Simulation summary

* Cd3 S1 Se1 Te1 (P3m1): DFT-HSE06 calculated least direct gap 0.87 eV, calculated band gap with spin-orbit coupling 0.57 eV
* Ca2 Sn1 Te3 (P-3m1): DFT-r2SCAN calculated least direct gap 1.61 eV
* Fe1 Mg5 O8 Si1 (Immm): DFT-HSE06 calculated least direct gap 3.77 eV, density 3.81 g/cm³, energy above competing phases 46 meV/atom
* ordered Ga0.25Al0.75N (Cm): DFT-HSE06 calculated least direct gap 4.89 eV, calculated band gap with spin-orbit coupling 4.89 eV [experimental value: Ga0.25Al0.75N (alloy, wurtzite, P63mc): band gap 5.25 eV (film, 300 K, deep-UV photoluminescence)]
* Hf1 O12 Sn4 Zr3 (P1): HSEsol calculated least direct gap 2.61 eV, density 6.97 g/cm³, energy above competing phases 55 meV/atom
* Ba2 In2 O5 (I4122): DFT-HSE06 calculated least direct gap 2.07 eV [experimental value: Ba2 In2 O5 (Ima2): optical gap 2.94 eV (at an unstated temperature, by diffuse reflectance spectroscopy, on a polycrystal)]
* Ba2 O7 Pb2 Zn1 (P-421m): DFT-HSE06 calculated least direct gap 2.55 eV
* Bi1 Cu1 Ru1 S4 (P21): HSE06+D3 calculated least direct gap 1.20 eV, calculated band gap with spin-orbit coupling 1.05 eV, density 6.64 g/cm³, energy above competing phases 170 meV/atom
* Ge1 Si5 (Cmc21): HSE06+D3 calculated least direct gap 1.32 eV, calculated band gap with spin-orbit coupling 0.85 eV, density 2.96 g/cm³, energy above competing phases 19 meV/atom
* Al2 Mg3 N2 O3 (R3m): HSE06+D3 calculated least direct gap 5.79 eV, density 3.52 g/cm³, energy above competing phases 68 meV/atom
* orthorhombic CaZrO3 (Pnma): DFT-HSE06 calculated least direct gap 5.64 eV, calculated band gap with spin-orbit coupling 5.63 eV
* Bi2 Te3 (P-31c): DFT-HSE06 calculated least direct gap 1.20 eV [experimental value: Bi2 Te3 (R-3m): smallest direct gap 0.18 eV]
* In1 O8 P1 S1 Zn1 (I-4m2): DFT-HSE06 calculated least direct gap 5.37 eV
* Cu1 O9 V3 (P-6c2): DFT-HSE06 calculated least direct gap 2.25 eV
* Gd1 O4 Rb2 Sc1 (P2/c): DFT-HSE06 calculated least direct gap 4.80 eV, calculated band gap with spin-orbit coupling 4.75 eV, density 5.61 g/cm³, energy above competing phases 30 meV/atom
* ZnTiN2 (P21): DFT-HSE06 calculated least direct gap 2.63 eV
* gamma-MnS (P63mc): DFT-HSE06 calculated least direct gap 3.99 eV
* Al1 Cr2 Ga1 O6 (R3): DFT-HSE06 calculated least direct gap 4.62 eV, density 5.26 g/cm³, energy above competing phases 26 meV/atom
* Be12 C5 Mg1 N2 (R-3m): r²SCAN+rVV10 calculated least direct gap 3.66 eV
* Al1 Ca1 Ce1 Ge1 O6 (R3): r²SCAN+U calculated least direct gap 1.99 eV
* Na10LiAl11O22 (Cm): DFT-HSE06 calculated least direct gap 4.93 eV
* In14 Se24 Te6 Zn9 (C2): DFT-HSE06 calculated least direct gap 1.39 eV, calculated band gap with spin-orbit coupling 1.14 eV
* Ag1 B1 F6 (C2/m): DFT-HSE06 calculated least direct gap 1.77 eV, calculated band gap with spin-orbit coupling 1.74 eV
* Cs2 Se4 Si1 (C2/m): HSEsol calculated least direct gap 2.94 eV, calculated band gap with spin-orbit coupling 2.89 eV, density 4.14 g/cm³, energy above competing phases -24 meV/atom